Calculated properties

1. Sn$_2$PtS$_3$Se$_3$ [P3m1], biaxially strained by -1.6% in the (0001) plane: SCAN0 calculated smallest direct gap 2.802 eV
2. MgCd2ZnSe4 [P1]: SCAN calculated smallest direct gap 1.561 eV
3. Ba$_2$Sc$_2$O$_5$ [C2/m]: RS-DDH calculated smallest direct gap 6.058 eV, median energy of the optical transitions 10.45 eV
4. Ga$_2$B$_2$P$_3$Sb [R3m], biaxially strained by +4.5% in the (0001) plane: r2SCAN meta-GGA calculated smallest direct gap 0.300 eV
5. Cs$_2$NbO$_3$F [I4mm], using the Rb$_2$NbO$_3$F cell parameters: HSE06 hybrid DFT calculated smallest direct gap 3.931 eV, hole mass (harmonic mean over directions) 1.565 m_e
6. Ga7P2Bi4Sb [R3m]: HSE12s (remark: doubtful) calculated smallest direct gap 0.201 eV
7. Pb$_3$SnTi$_2$O$_9$ [P4/mmm], under 1.5 GPa pressure: HSE06 hybrid DFT calculated smallest direct gap 2.895 eV
8. CsY$_2$TlTe$_4$ [P-6m2], biaxially strained by +1.2% in the (0001) plane: HSE06 hybrid DFT calculated smallest direct gap 2.601 eV, hole mass (harmonic mean over directions) 0.602 m_e, energy relative to the unstrained cell 1.797 meV/atom, mean in-plane stress, positive in tension 0.657 GPa
9. GeSb$_4$Se$_7$ [P-3m1]: r2SCAN+rVV10 calculated smallest direct gap 0.214 eV
10. NaIn$_3$As$_2$S$_2$ [P-4m2]: HSE06 hybrid DFT calculated smallest direct gap 1.222 eV
11. CsRbBrI [P4/mmm], -3% uniaxial strain along [100]: optB88-vdW calculated smallest direct gap 3.703 eV
12. C4H4N8 [P21/c]: HSE06+D3(BJ) calculated smallest direct gap 3.521 eV
13. P2-type NaCoO$_2$, +1.5% [1-100]/[0001] shear strain: MS2 calculated smallest direct gap 2.340 eV
14. La$_2$As$_4$O$_8$BrCl [I4/mmm]: HSE06 hybrid DFT calculated smallest direct gap 1.754 eV
15. CsCuSe [P63/mmc]: r2SCANh calculated smallest direct gap 1.340 eV
16. PbSnO$_3$ [R-3], under 6 GPa pressure: HSE06 hybrid DFT calculated smallest direct gap 3.955 eV; vs experimental value: PbSnO3 (Fd-3m) at ambient pressure: band gap 2.8 eV (powder, UV-vis diffuse reflectance)